[r²SCAN+rVV10] HfFe3Ag2As4 in P4/nmm: mass per unit volume = 8.89 g/cm3, energy above the convex hull of competing phases = 104 meV per atom, atomisation energy per atom = 4.22 eV/atom, density of states at the Fermi level = 0.37 per eV per atom
[r²SCAN] CaNF in P2/m: mass per unit volume = 2.67 g/cm3, atomisation energy per atom = 4.91 eV/atom
[r²SCAN] Hf3Ni2Si3 in Cmcm: net magnetization = 0.00 μ_B/atom
[r²SCAN] GdNiO₃ in No. 62 (remark: the magnetic order is undecided): net magnetization = 1.60 μ_B/atom [measured: saturation moment per atom 1.5 μB (powder, in a saturating field, 2 K, magnetization to 14 T)]
[r²SCAN] Mg₂O₃Zn in No. 164: compression modulus = 175 GPa
[r²SCAN+rVV10] KMgSb in No. 129: net magnetization = 0.00 μ_B/atom
[r²SCAN] ZrTi3Mn6Si2 in P3m1, (11-20) surface: surface formation energy = 2.01 J/m^2
[r²SCAN] CNi₄Si₇ in No. 215: ε_d of occupied Ni states = -3.75 eV
[r²SCAN+rVV10] SrHfS4 in C2/m: formation enthalpy = -1.62 eV/atom
[PBEsol+DMFT at 600 K with a fixed double counting] MoRu₃ in No. 194: DMFT magnetic-ion character of the band-edge states (lesser of the two edge values, 0 if there is no gap or a broad band defines it) = 0.00 %
[r²SCAN] Ca₂N₄TiV in No. 166: mean atomic volume = 11.2 Å3/atom
[r²SCAN] InMoO₃ in No. 14: mean atomic volume = 13.7 Å3/atom
[r²SCAN+rVV10] Te₃V₂ in No. 12: formation enthalpy = -0.56 eV/atom
[r²SCAN+rVV10] PbPuTe₂ in No. 166: mass per unit volume = 8.71 g/cm3, energy above the convex hull of competing phases = 113 meV per atom, atomisation energy per atom = 3.87 eV/atom, density of states at the Fermi level = 0.30 per eV per atom
[r²SCAN] FeNi2 in Immm: mean atomic volume = 10.9 Å3/atom
[r²SCAN] MgSc3GeN5 in Pm: formation enthalpy = -1.43 eV/atom